According to PET-MAD-S 1.6+D3(BJ) (machine-learned potential), ScCsS2 (No. 160) has an average volume per atom of 25.5 Å^3/atom.
According to GGA-PBEsol, In4AlSb5 (R3m) has an average volume per atom of 33.5 Å^3/atom.
At the r2SCAN meta-GGA level, GaGe2Sb (No. 122) shows an average volume per atom of 26.0 Å^3/atom.
According to r²SCAN0, hexagonal La2O3 has an average volume per atom of 16.2 Å^3/atom. In the lab, La2O3 (Ia-3) shows a volume of 18.62 Å³/atom (diffraction).
At the MS-PBEl level, L12 Ni3Ti shows an average volume per atom of 11.4 Å^3/atom. Experiment gives Ni3Ti (P63/mmc) a volume of 11.67 Å³/atom (diffraction).
According to MACE-MPA-0 (machine-learned potential), Sr6AlFeO2 (Fm-3m) (-1% uniaxial strain along [111]) has an average volume per atom of 28.1 Å^3/atom.
At the r2SCAN meta-GGA level, AgK2Sb (No. 63) shows an average volume per atom of 34.2 Å^3/atom. As measured, AgK2Sb (C2221) has a volume of 33.97 Å³/atom (diffraction).
According to HISS, hexagonal Gd2O2S (P-3m1) has an average volume per atom of 17.1 Å^3/atom. Experiment gives it a volume of 17.12 Å³/atom (diffraction).
According to DFT-LDA, TlBiS2 (R3m) has an average volume per atom of 25.4 Å^3/atom. Experiment gives TlBiS2 (R-3m) a volume of 26.59 Å³/atom (295 K, diffraction).
At the SCAN+rVV10 level, MgTe (No. 59) shows an average volume per atom of 35.3 Å^3/atom. When MgTe (P63mc) is measured, the volume is 33.00 Å³/atom (diffraction).
At the mBEEF level, Nb5Ta (No. 65) shows an average volume per atom of 17.5 Å^3/atom.
At the OFR2 level, MoCuAl4 (I4/mmm) shows an average volume per atom of 17.3 Å^3/atom.
At the GGA-PBEsol level, Sr2Ca2SbBiO (No. 107) (-1% axial strain in the [001] direction) shows an average volume per atom of 27.2 Å^3/atom.
According to r²SCAN+D3(BJ), ordered CdSe0.6Te0.4 (No. 160) (+1.5% axial strain in the [0001] direction) has an average volume per atom of 31.0 Å^3/atom.
At the DFT-LDA level, AgBS2 (I-42d) shows an average volume per atom of 15.3 Å^3/atom.
According to rigid-ion Morse (force field), anatase-type ZrO2 (at 8 GPa) has an average volume per atom of 13.7 Å^3/atom. In experiments on ZrO2 (P21/c) at ambient pressure, the volume is 11.88 Å³/atom (diffraction).
According to PET-OMAD-S (machine-learned potential), BiPtTe (No. 31) has an average volume per atom of 25.9 Å^3/atom.
At the PET-OMAD-S (machine-learned potential) level, ordered SnHg2Se2.5Te0.5 (No. 156) shows an average volume per atom of 30.6 Å^3/atom.
According to HISS, In2Mg2Sr (No. 139) has an average volume per atom of 28.7 Å^3/atom.
According to SCAN, RhMnTiSi (No. 216) has an average volume per atom of 12.5 Å^3/atom.
According to AM05, Pt3IrCa2 (No. 166) has an average volume per atom of 18.0 Å^3/atom.
According to GGA-PBEsol, ScLuO3 (No. 11) has an average volume per atom of 11.8 Å^3/atom.
According to MACE-MPA-0 (machine-learned potential), Au2GaScO6 (No. 10) has an average volume per atom of 12.9 Å^3/atom.
According to DFT-LDA, zinc-blende BeS (-2% axial strain in the [110] direction) has an average volume per atom of 13.7 Å^3/atom.
At the HSE06 hybrid DFT level, HfIrCu (Cmcm) shows an average volume per atom of 16.2 Å^3/atom.
At the SOGGA11 level, β-HfBaP2O8 shows an average volume per atom of 16.8 Å^3/atom.
According to MS-PBEl, In4V2Hf (No. 139) has an average volume per atom of 19.2 Å^3/atom.
At the PET-MAD-S 1.6 (machine-learned potential) level, SnIn2S (No. 166) shows an average volume per atom of 25.3 Å^3/atom.
At the PET-OMat-S+D3(BJ) (machine-learned potential) level, LuYLi2SeS3 (No. 6) shows an average volume per atom of 19.6 Å^3/atom.
At the GGA-PBEsol level, Al2AgLiS4 (No. 82) shows an average volume per atom of 20.1 Å^3/atom.
According to r2SCAN meta-GGA, ordered MoSi0.5Ge0.5 (No. 65) has an average volume per atom of 14.9 Å^3/atom.
At the MACE-MPA-0 (machine-learned potential) level, ordered Mg0.25Cd0.5Zn0.25Se (No. 8) shows an average volume per atom of 27.8 Å^3/atom.